DFT results

r2SCAN gives triclinic WLi4O5 (P-1) a net magnetic moment of 0.0 μB/atom.
r2SCAN+U predicts that triclinic Mg4Fe8PO32S7F8 (P1) has a bulk modulus of 70 GPa.
Experiment gives MgS (Fm-3m) a volume of 17.61 Å³/atom (diffraction). r2SCAN gives MgS (P63/mmc) a volume of 18 Å³/atom.
r2SCAN+rVV10 predicts that the (0001) surface of hcp Xe (P63/mmc) has a surface energy of 0.1 J/m2.
HSE06 predicts that tetragonal Cu2SiO3 (P-42m) has a net magnetic moment of 0.0 μB/atom.
r2SCAN predicts that tetragonal ZnCu2Ir(001) (P4/nmm) has a surface energy of 1.6 J/m2.
r2SCANh predicts that triclinic W7TaAlCa7Sr16O48 (P1) has a net magnetic moment of 0.0 μB/atom.
HSE06 predicts that Ca3CdO4 (Pm-3m) has a volume of 14 Å³/atom.
the study of adsorption in HSE06+D4 (starting from r2SCAN's structures) gives tetragonal Cu2CsS2(103) (I4/mmm) an adsorption energy of H by HSE06+D4 of -0.52 eV, an adsorption energy of CH3 by HSE06+D4 of 0.29 eV and an adsorption energy of H less that of CH3 by HSE06+D4 of -0.81 eV.
r2SCAN predicts that tetragonal TiHf2Sr2KON5 (P4/nmm) has a volume of 16 Å³/atom.
HSE06 predicts that Be2Al2O5 (C2221) has a formation energy of -2.9 eV/atom.
r2SCAN+rVV10 predicts that monoclinic Bi3AuNi (P21/m) has a theoretical band gap of 0.0 eV.